Calculated properties

ordered MoTe₀.₇₅S₁.₂₅ (Cm)
functional: PBE+D3(BJ)
shortest Mo nearest-neighbour distance: 2.384 angstrom
maximum first-shell bond length around molybdenum: 2.726 angstrom

ordered W₀.₆Mo₀.₄ (Fmmm)
functional: TPSS
volume per atom: 15.9 Å³/atom

ordered NbS₁.₅Te₀.₅, two-dimensional crystal
functional: r²SCAN
DOS near EF (about ±0.2 eV): 0.780 states/eV per atom

Al₂NP (P4̄m2), on the lattice of Ga2NP
functional: r²SCAN
modulus of rigidity (Hill average): 71.50 GPa
Young's modulus (Voigt–Reuss–Hill average): 176.7 GPa
C11: 225.9 GPa
C12: 43.47 GPa
C13: 81.40 GPa

Rb2LuAgI6 (Fm-3m), on the lattice of K2LuAgI6
functional: GGA-PBE
calculated band gap: 2.11 eV

ordered Sn₀.₅Si₀.₅O₂ (C2), +3% biaxial strain in the (010) plane
functional: MACE-MPA-0 (machine-learned potential)
elastic strain energy: 4.113 meV/atom
average in-plane stress (tensile positive): 1.121 GPa

RuCoSi2 (P4/mmm)
functional: GGA-PBEsol
unit-cell parameter a: 2.875 angstrom
unit cell dimension c: 5.525 angstrom
density ρ: 7.858 g cm⁻³
average nearest-neighbor distance ⟨dNN⟩: 2.434 angstrom
shortest Ru nearest-neighbour distance: 2.510 angstrom
maximum first-shell bond length around ruthenium: 2.875 angstrom

ScAlSi2O7 (C2)
functional: GGA-PBE
volume per atom: 10.7 Å³/atom

AuBiO2 (P4mm), on the lattice of AgBiO2
functional: PBE+D3(BJ)
average nearest-neighbor distance ⟨dNN⟩: 2.315 angstrom

antifluorite Li₂S (Fm3̄m)
functional: rSCAN
calculated direct gap Eg,dir: 4.859 eV

WC-type WN, +1.6% uniaxial strain along [1-100]
functional: LDA
volume per atom: 10.0 Å³/atom
lab value: unstrained WN (P-6m2): volume = 10.23 Å³/atom (diffraction)

ordered Ga₀.₁₂₅Al₀.₈₇₅P (R3m)
functional: GGA-PBEsol
calculated band gap: 1.37 eV

Zr₃C₂ (P6₃/mmc)
functional: GGA-PBEsol
E_f: -0.79 eV atom⁻¹

ordered Ta₀.₅Nb₀.₅C (P6̄)
functional: RPBE
volume per atom: 12.4 Å³/atom

3R-MoSe₂ (R3m), -0.75% biaxial strain in the (0001) plane
functional: PBE+D3(BJ)
hole effective mass (harmonic mean over directions): 0.947 mₑ
elastic strain energy: 1.635 meV/atom
average in-plane stress (tensile positive): -1.676 GPa
lab value: MoSe2 (phase not stated): hole mass = 0.67 m_e (monolayer, spin-resolved, lighter of two spin-split valence bands)

AgNi₄Co₃ (P2/m)
functional: EAM (force field)
remark: without LO-TO splitting
maximum zone-center phonon frequency (no LO-TO splitting): 297 cm^-1

AlYSi₂O₇ (C2)
functional: r²SCAN
remark: doubtful: it includes the strain energy of another functional's geometry
E_f: -3.34 eV atom⁻¹

Ga₂Se₃ (P6₁22), at 6 GPa
functional: GGA-PBEsol
unit-cell parameter a: 6.464 angstrom
unit cell dimension c: 17.91 angstrom
density ρ: 5.787 g cm⁻³
average nearest-neighbor distance ⟨dNN⟩: 2.352 angstrom
shortest Se nearest-neighbour distance: 2.332 angstrom
maximum first-shell bond length around selenium: 2.460 angstrom

C16 RhZr₂, -1.5% biaxial strain in the (001) plane
functional: PET-OMat-S (machine-learned potential)
elastic strain energy: 4.734 meV/atom
average in-plane stress (tensile positive): -2.402 GPa

AuNi (C2/m), -3% biaxial strain in the (100) plane, other dimensions held
functional: GGA-PBE
DOS near EF (about ±0.2 eV): 1.158 states/eV per atom
spin polarization around the Fermi energy: -62.07 %
largest single-site spin moment (m_max): 0.435 Bohr magnetons
elastic strain energy: 37.38 meV/atom
average in-plane stress (tensile positive): -15.33 GPa

AlCuCo (I4mm)
functional: GGA-PBEsol
density ρ: 7.174 g cm⁻³
average nearest-neighbor distance ⟨dNN⟩: 2.430 angstrom
unit-cell parameter a: 2.837 angstrom
unit cell dimension c: 8.595 angstrom
average of the 14 shortest interatomic distances from the Cu site: 2.639 angstrom

MnAuS₂ (R3̄m)
functional: LDA
net magnetic moment μ: 0.00 Bohr magnetons per atom

ordered Mg₀.₅Zn₀.₅S₀.₅Se₀.₅ (Pmm2), -1% uniaxial strain along [001]
functional: r2SCANh
calculated band gap: 3.16 eV

α-PbCsI₃, at 4 GPa
functional: PBE+D3(BJ)
volume per atom: 43.5 Å³/atom
lab value: PbCsI3 (Pnma) at ambient pressure: volume = 44.39 Å³/atom (293 K, diffraction)